Calculated properties

1. tetratitanium heptoxide (Ti4O7) [P-1]: HISS largest spin moment on one atom 0.711 μB
2. D03 Fe3Ge, Ni at the Ge position (Ni_Ge), 1 in 8: optB88-vdW density of states within about 0.4 eV of the Fermi level 0.996 states/eV per atom, spin polarisation near the Fermi level -24.71 %, net spin moment of the cell 46.89 μB, largest spin moment on one atom 2.476 μB
3. chromium nitride (CrN) [I4/m]: PBEsol volume 10.8 Å³/atom [expt.: CrN (Fm-3m): volume 8.92 Å³/atom (diffraction)]
4. SrAl, (11-20) film, about 9 Å thick: HSE06 density of states within about 0.2 eV of the Fermi level 0.792 states/eV per atom